Simulation summary

We ran SevenNet-l3i5+D3(BJ) (machine-learned potential) on Sn2LaKO6 (P4/mmm) (+1.5% uniaxial deformation along [001]) and found that its E(ε) − E(0) is 2.266 meV atom⁻¹ and its uniaxial normal stress (compression negative) is 3.474 GPa.
We ran AM05 on Zn3Mg5O8 (R3m) (-1% biaxial strain parallel to (0001)) and found that its computed band gap is 1.93 eV.
When Zr2TiPb3O9 (Cmmm) (at a pressure of 6 GPa) is calculated with DFT-r2SCAN (remark: doubtful), the hole effective mass (harmonic mean over directions) is 0.498 m_0.
We ran DFT-PBEsol on rock salt tantalum(IV) carbide (Fm-3m) and found that its volume per atom is 11.0 A^3/atom. When it is measured, the volume is 11.04 Å³/atom (diffraction).
When alpha-Si3N4 (P31c) (+1% biaxial strain in the (11-20) plane, other dimensions held) is calculated with DFT-PBEsol, the hole effective mass (harmonic mean over directions) is 1.411 m_0, the E(ε) − E(0) is 3.544 meV atom⁻¹ and the average in-plane normal stress (+ tensile, − compressive) is 5.305 GPa.
When TaHfZr2Ge4 (Pmmm) (-0.5% biaxial strain parallel to (010)) is calculated with PET-OMAD-S (machine-learned potential), the volume per atom is 17.9 A^3/atom.
When Zn5Se2Te3 (I-4m2) is calculated with AM05+U, the hole effective mass (harmonic mean over directions) is 0.246 m_0.
When scrutinyite-type tin(IV) oxide is calculated with SCAN (remark: doubtful: it includes the strain energy of another functional's geometry), the formation enthalpy is -1.92 eV atom⁻¹. Experimentally, SnO2 (tetragonal, P42/mnm) has a formation enthalpy of -580.7 kJ/mol (298 K).
When NbCrCN (R3m) is calculated with DFT-PBE, the magnetic moment per atom is 0.48 μB/atom.
When WMo2Zr3N6 (P3m1) is calculated with SevenNet-l3i5 (machine-learned potential), the elastic constant C44 is 95.25 GPa.
When CuAlF4 (Cmmm) (at 0.5 GPa) is calculated with PBE+D3(BJ) (remark: without LO-TO splitting), the highest optical phonon frequency at Γ is 641 cm-1.
When Hg4S2SeTe (P3m1) is calculated with MACE-MPA-0 (machine-learned potential) (remark: without LO-TO splitting), the highest optical phonon frequency at Γ is 231 cm-1.
When Mn2CaSb2 (P-3m1) (at a pressure of 6 GPa) is calculated with DFT-r2SCAN, the highest spin magnetic moment among all atomic sites is 4.091 μB. Experimentally, Mn2CaSb2 (trigonal CaAl2Si2-type, P-3m1) at ambient pressure has an ordered moment of 2.8 μB (for Mn, neutron diffraction).
When ScLuSi2O7 (C2) is calculated with DFT-PBE, the volume per atom is 12.2 A^3/atom.
We ran r²SCAN+D3(BJ) on HfWS2Se2 (Pm) and found that its volume per atom is 21.1 A^3/atom.
When Sn3GeSi2N8 (Pm) (+0.5% biaxial strain in the (100) plane) is calculated with DFT-PBE, the volume per atom is 14.1 A^3/atom.